DFT results

crystal, space group, system, theory, remark, result, lab value
LiNd(SeO4)2, P-1, -, r2SCAN meta-GGA, -, shear modulus G 24 GPa; modulus of elasticity in tension 63 GPa, -
wadsleyite (Mg2SiO4), Imma, (001) surface, "DD-RSH-CAM, as a correction to r2SCAN+rVV10", about 0.3 eV less on a face of like energy, DD-RSH-CAM ionization potential 9.61 eV; EA (DD-RSH-CAM) 0.73 eV, -
PbFCl-type BiBrO, -, -, r2SCAN+rVV10, -, area-normalized exfoliation energy 19.7 meV/Å²; single-layer E_vac − E_VBM (E_vac − EF for a metal) 7.556 eV; 2D magnetization M2D of a freestanding layer 0 μB per nm²; calculated offset of the lowest direct gap above the band gap Eg in a free-standing single layer 0.56 eV; calculated bandgap difference ΔEg (isolated layer minus bulk crystal) 0.34 eV, -
Mg3Ni3MnO8, R-3m, -, r2SCAN+U, -, mean atomic volume 9.7 Å3/atom, -
AuIn3Mg6, #123, -, r2SCAN meta-GGA, -, B0 49 GPa, -
GeNZr2(10-10) slab, #194, -, the study of adsorption in HSE06+D4 (starting from r2SCAN's structures), -, adsorption energy ΔE_H calculated with HSE06+D4 -0.29 eV, -
vysotskite (PdS), P42/m, -, r2SCAN meta-GGA, +2.52 eV and +2.85 eV on other faces, E_ads(O) − E_ads(CO) (r²SCAN) 2.617 eV, -
GeLa2Se, #123, -, r2SCAN+rVV10, -, magnetization M 0.00 μB per atom, -
β-Ga2Se3(010) slab, #9, -, band alignment in G0W0 (on r2SCAN's bands), -, ionisation energy of the most stable surface (G₀W₀) 6.49 eV; electron affinity χ at the G_0W_0 level 4.00 eV, -
C3Sc4, #220, -, DFT (PBEsol), -, B0 124 GPa, bulk modulus = 157 GPa
MoO4Sc, #12, -, r2SCAN0, -, calculated min. direct gap 2.96 eV; theoretical density 5.04 g/cc, -
Co7Ge6Hf4(110) slab, #229, -, r2SCAN meta-GGA, "on the Hf2CoGe2 side of (110), with the saddle 0.57 eV below the gas", NH3 dissociation barrier starting from the gas-phase molecule at the r2SCAN level 0.00 eV, -
LaIr2In7, I4/mmm, (116) surface, r2SCAN meta-GGA, -, electron work function 3.97 eV, -
In3Mg, #221, -, r2SCAN+rVV10, -, magnetization M 0.00 μB per atom, -
PtSbTe, P213, -, r2SCAN meta-GGA, -, theoretical density 10.26 g/cc; energy above the convex hull of competing phases 51 meV/atom; cohesion energy 3.93 eV/atom; electronic density of states at the Fermi level N(EF) 0.43 per eV per atom, -
Ge2Ta(11-21) slab, #180, -, DFT (PBEsol), -, surface energy σ 1.64 J m-2, -
CoNi7Si8(-111) slab, #2, no spin, r2SCAN meta-GGA, -, surface energy σ 1.89 J m-2, -
AlCeCu, #189, -, r2SCAN meta-GGA, -, "maximum local magnetic moment 0.91 μ_B; net magnetization 0.20 T; Fermi-level spin polarization magnitude 62 %; lowest energy among non-FM spin configurations, referenced to FM 5 meV per magnetic atom", -
α-O8P2Sr3, -, -, r2SCAN meta-GGA, -, theoretical density 4.53 g/cc; energy above the convex hull of competing phases -48 meV/atom; cohesion energy 5.83 eV/atom, density = 4.53 g/cm³ (trigonal)
spinel GeMg2O4, -, -, r2SCAN meta-GGA, -, shear modulus G 109 GPa; modulus of elasticity in tension 271 GPa, "shear modulus = 110 GPa (spinel, single crystal, 298 K)"
Pd8In2S, P4/mmm, -, r2SCAN meta-GGA, -, heat of formation -0.45 eV/atom, -
ordered PbTe0.5Se0.5(10-17) slab, #166, -, r2SCAN meta-GGA, -, surface energy σ 0.29 J m-2, -
double perovskite Ba2LiO6Os, -, -, r2SCAN meta-GGA, -, theoretical density 7.10 g/cc; energy above the convex hull of competing phases -71 meV/atom; cohesion energy 5.34 eV/atom; electronic density of states at the Fermi level N(EF) 0.37 per eV per atom, -
AlMo4, #87, -, r2SCAN meta-GGA, -, mean atomic volume 15.4 Å3/atom, -
As4Te3S3, Cm, -, HSE06 hybrid DFT, -, calculated min. direct gap 0.97 eV; calculated band gap including spin-orbit coupling 0.85 eV, -
AsIn, -, -, r2SCAN+rVV10, -, shear modulus G 29 GPa; modulus of elasticity in tension 74 GPa, "shear modulus = 31.4 GPa (zincblende, isotropic polycrystal average), Young's modulus = 76 GPa (polycrystal)"
Ti4AlN2, Cmcm, neutral N vacancy, r2SCAN meta-GGA, -, change in net magnetic moment per vacancy 0.00 μ_B, -
BaGe2Pd, #63, -, r2SCAN+rVV10, -, mean atomic volume 23.2 Å3/atom, -
BaSrTi2O6, P4/mmm, -, r2SCAN+rVV10, -, theoretical density 5.66 g/cc; energy above the convex hull of competing phases 4 meV/atom; cohesion energy 6.61 eV/atom, -
Ag2S4SnSr, #23, -, HSE06 hybrid DFT, -, heat of formation -0.83 eV/atom, -
AlLiTe2, #122, -, r2SCAN meta-GGA, -, shear modulus G 15 GPa; modulus of elasticity in tension 38 GPa, -
O3SnZr(100) slab, #38, -, r2SCAN+rVV10, -, surface energy σ 0.97 J m-2, -